DFT results

[PBEsol+SOC] HfTi2Zn3 in P-3m1: electronic DOS in a window of about ±0.2 eV centered on the Fermi energy = 0.401 states/eV per atom
[DFT-LDA] rock-salt InN, [111] axis strained uniaxially by -0.5%: volume per atom = 12.3 Å³/atom; vs expt.: unstrained InN (P63mc): volume 15.39 Å³/atom (diffraction)
[DFT (PBEsol)] BaMgOS in P63mc: reciprocal of the direction-averaged inverse hole effective mass = 2.940 m_0, Hill shear modulus = 24.79 GPa, isotropic Young's modulus in the Voigt–Reuss–Hill (VRH) scheme = 65.17 GPa, single-crystal elastic constant C11 = 93.13 GPa, single-crystal elastic constant C12 = 47.78 GPa
[PET-MAD-S 1.6 (machine-learned potential)] PbCdSn2Te4 in Pmmm: ΔHf = -0.37 eV atom⁻¹
[optB88-vdW] Ag3ZnIn2 in P4/mmm, on the lattice of Mg3ZnIn2: electronic DOS in a window of about ±0.2 eV centered on the Fermi energy = 0.334 states/eV per atom
[r2SCAN+rVV10] KRbIn2As2O in Cm, strained +1.5% in shear between [010] and [100]: calculated direct band gap = 1.255 eV
[vdW-DF2] Ba2CdSbO6 in Fm-3m: lowest q = 0 optical phonon frequency ν_opt (minus sign if imaginary) = -88.43 cm^-1
[vdW-DF-cx] Sc2In2YN5 in R3m: calculated band gap = 1.23 eV
[PET-MAD-S 1.6 (machine-learned potential)] BaZn3Al4 in P4/mmm: Hill shear modulus = 38.69 GPa, isotropic Young's modulus in the Voigt–Reuss–Hill (VRH) scheme = 95.80 GPa, single-crystal elastic constant C11 = 103.9 GPa, single-crystal elastic constant C12 = 31.76 GPa, single-crystal elastic constant C13 = 42.15 GPa, single-crystal elastic constant C33 = 110.3 GPa
[DFT (PBEsol)] Y3Au2Ga in P4/mmm: lowest q = 0 optical phonon frequency ν_opt (minus sign if imaginary) = 47.50 cm^-1, 300 K lattice-scattering resistivity in the basal plane = 39.68 μΩ-cm, ρc (phonon-limited, 300 K) = 55.43 μΩ-cm, λe-ph = 0.506, electron mean free path at 300 K = 4.359 nm
[MACE-MPA-0 (machine-learned potential)] RbAuS in Cmcm (remark: doubtful: it relaxed to a cell whose proportions differ from the given one's by over 8%): ΔHf = -0.77 eV atom⁻¹
[r2SCAN meta-GGA] KCuCl2 in I-42d, +0.75% (001) biaxial strain: ε⊥ (normal to the (001) plane) = -1.102 %
[vdW-DF-cx] VAu7 in Fm-3m: volume per atom = 17.3 Å³/atom
[r2SCAN meta-GGA] MgLaPd2Al in I-4m2: ΔHf = -0.76 eV atom⁻¹
[BEEF-vdW] B3N2Sb in P3m1: ΔHf = 0.20 eV atom⁻¹
[r2SCAN+D3(BJ)] HfSSe in P3m1, +2% (0001) biaxial strain (remark: without LO-TO splitting): highest-frequency Γ mode without LO–TO splitting = 310 cm^-1
[r2SCAN+rVV10] MoRh2 in P63/mmc: electronic DOS in a window of about ±0.2 eV centered on the Fermi energy = 0.966 states/eV per atom
[HSE12s] Ta2TiIr in Fm-3m: single-crystal elastic constant C44 = 58.17 GPa, Voigt-Reuss-Hill Poisson ratio ν_VRH = 0.377, longitudinal sound speed in the polycrystalline material = 4.604 km/s, polycrystalline transverse sound velocity = 2.045 km/s, Debye temperature ΘD from the average sound velocity = 272.4 K
[optPBE-vdW] RuIrGeSi in Cmmm: ΔHf = -0.22 eV atom⁻¹
[HSE06 hybrid DFT] In2PdNi in P4/mmm, strained +6.75% in shear between [001] and [100]: electronic DOS in a window of about ±0.2 eV centered on the Fermi energy = 0.313 states/eV per atom, average vF = 9.698 10⁵ m/s, strain energy = 14.05 meV atom⁻¹, shear stress σs = 4.229 GPa
[PET-MAD-S 1.6 (machine-learned potential)] Fr2KYBr6 in Fm-3m (remark: without LO-TO splitting): highest-frequency Γ mode without LO–TO splitting = 190 cm^-1
[HSE06 hybrid DFT] Sc2AlN3 in I4/mmm, +2.25% uniaxial strain along [001]: volume per atom = 10.6 Å³/atom
[DFT (PBEsol)] Mo3Co3Al2 in R32, pressure: 12 GPa: volume per atom = 12.5 Å³/atom
[r2SCAN+SOC] IrSbP in P21/c, -1.5% (001) biaxial strain: volume per atom = 18.2 Å³/atom